CoPtNi2Si4 (Pm), -1% uniaxial strain along [100] by DFT (PBEsol) -> electronic DOS in a window of about ±0.2 eV centered on the Fermi energy 0.277 states/eV per atom, applied uniaxial stress (σ > 0 for tension) -2.168 GPa
Ta3Os (Pm-3n), +0.75% uniaxial strain along [110] by mBEEF -> V/N 16.4 Å3/atom
Pt3V (P6_3/mmc), opposite spins on successive (0001) layers by DFT (r2SCAN) -> V/N 14.7 Å3/atom [experiment: Pt3V (Pm-3m): volume = 14.59 Å³/atom (diffraction)]
Ag3CuBa2O4 (C2/m) by DFT (r2SCAN) -> length of lattice vector a 11.91 Å, b 5.928 Å, cell parameter along the c axis 5.734 Å, density 6.684 g/cc, mean nearest-neighbour distance 2.097 Å, angle β between the conventional lattice vectors a and c 117.1 deg
GeIBr2 (C2/m) by PET-OMAD-S+D3(BJ) (machine-learned potential) -> bulk elastic modulus 11 GPa
CrWN2 (Pmm2), +0.8% biaxial strain in the (001) plane by DFT (PBEsol) -> electronic DOS in a window of about ±0.2 eV centered on the Fermi energy 0.624 states/eV per atom, average electron speed at the Fermi level 3.416 10⁵ m/s, strain energy 2.944 meV atom⁻¹, mean in-plane normal stress in the tension-positive convention 6.856 GPa
FeIrYB2 (I-4m2) by DFT (PBEsol) -> electronic DOS in a window of about ±0.2 eV centered on the Fermi energy 0.499 states/eV per atom
fluorite-type plumbic oxide, at a pressure of 1.5 GPa by DFT (PBEsol) -> electronic DOS in a window of about ±0.2 eV centered on the Fermi energy 0.276 states/eV per atom, average electron speed at the Fermi level 2.174 10⁵ m/s
Al3Zn2 (P-3m1), using the Au2Al3 cell parameters by rMS-RPBEl (remark: doubtful) -> electronic DOS in a window of about ±0.2 eV centered on the Fermi energy 0.441 states/eV per atom
MoVP2 (P6_3/mmc) by MS2 -> electronic DOS in a window of about ±0.4 eV centered on the Fermi energy 0.505 states/eV per atom
sodium bisulfide (Pmc2_1) by hybrid DFT (HSE06) -> calculated direct gap Eg,dir 4.288 eV
Ga2InTe3 (C2/m) by PBEsol+D3 -> calculated direct gap Eg,dir 0.912 eV
Au3AlO6 (C2/m), under uniaxial strain of -1% in the [010] direction by hybrid DFT (HSE06) -> calculated energy gap 2.43 eV
CaYCo (Cmcm), spins alternating (001) planes by DFT (PBEsol) -> calculated energy gap 0.00 eV
B2ClBr5 (Pm), at 2 GPa by DSH -> calculated direct gap Eg,dir 6.627 eV
ordered Ga0.25Al0.75P0.5Sb0.5 (Amm2), under uniaxial strain of -3% in the [001] direction by optB88-vdW -> me* 0.14 m₀
Nb2Hf3C3N2 (I4/mmm) by DFT (PBEsol) -> bulk elastic modulus 284 GPa
Cr5Ge3C (P6_3/mcm) by DFT (PBEsol) -> net magnetization 0.36 μB/atom
ordered CaTe0.8Se0.2 (C2/m) by DFT-LDA -> direction-averaged hole mass mh (harmonic mean) 0.334 m₀
2H-tungsten(IV) selenide, +2.25% shear deformation between [11-20] and [1-100] by TASK -> direction-averaged hole mass mh (harmonic mean) 0.784 m₀ [experiment: WSe2 (1H monolayer, P63/mmc): hole mass = 0.4 m_e (monolayer, doped, scanning SET compressibility)]
Cu5Ge (R32) by DFT (r2SCAN) -> formation energy 0.01 eV per atom
Cr2NpGe2 (I4/mmm) by rMS-RPBEl -> electronic DOS in a window of about ±0.2 eV centered on the Fermi energy 1.417 states/eV per atom, spin polarization ratio near the Fermi energy 77.89 %, maximum local spin moment 3.634 μ_B
Ir2PtCoSi4 (Pm) by vdW-DF-cx (remark: doubtful: it includes the strain energy of another functional's geometry) -> formation energy -0.67 eV per atom
Hg2Pd (C2/m) by DFT (r2SCAN) -> V/N 20.2 Å3/atom